At the r²SCAN level, Cr5CsSe8 in C2/m (pressurized to 0.5 GPa) shows a net magnetization of 1.07 μB/atom.
According to LDA, Ni3In in Pm-3m (+5.4% shear strain between [110] and [001]) has a net magnetization of 0.15 μB/atom.
As measured, unstrained AlFe2Ti (phase not stated) has a saturation moment per atom of 0.0275 μB (4.2 K). According to WC, AlFe2Ti in P4/mmm ((100) in-plane biaxial strain of -1.5%) has a net magnetization of 0.03 μB/atom.
At the HISS level, Mn2AlZn in P4/mmm shows a net magnetization of 2.01 μB/atom.
At the PBEsol level, AuFeRh in P4/nmm shows a net magnetization of 0.97 μB/atom.
According to LDA, FePt4Zn in P4/mmm has a net magnetization of 0.57 μB/atom.
Experiment gives unstrained CoPt (P4/mmm) a net moment of 1.2 μB/atom. At the OFR2 level, L10 CoPt in P4/mmm (ε_biax = -2.25% in the (001) plane, all other strains zero) shows a net magnetization of 1.09 μB/atom.
According to r²SCAN+rVV10, Ba2MnNbO6 in Fm-3m (magnetic moments reversed on every other (001) plane) has a net magnetization of 0.00 μB/atom.
At the PBEsol+SOC level, CrF6Mg in R-3 shows a net magnetization of 0.25 μB/atom.
At the HSE12s level, USn3 in Pm-3m (remark: not the ground state; doubtful) shows a net magnetization of 0.66 μB/atom.
At the LDA level, YMn2PbSi in I4mm (remark: not the ground state) shows a net magnetization of 0.72 μB/atom.
At the DD-r²SCANH level, Cl6MnNa2Zn in R3 (in the unit cell of Na2CdMnCl6) shows a net magnetization of 0.50 μB/atom.
According to vdW-DF-cx, CoSn in Pm-3m (on the lattice of CoAl) (remark: doubtful) has a net magnetization of 0.00 μB/atom.
At the r²SCAN level, WTi3O8 in Immm (+1.2% biaxial strain in the (001) plane) shows a net magnetization of 0.17 μB/atom.
According to PBEsol, BaMnO6Os in P312 ((0001) in-plane biaxial strain of -3%) has a net magnetization of 0.33 μB/atom.
At the PBEsol level, IrRh2Fe3Pt2 in Fmmm shows a net magnetization of 1.29 μB/atom.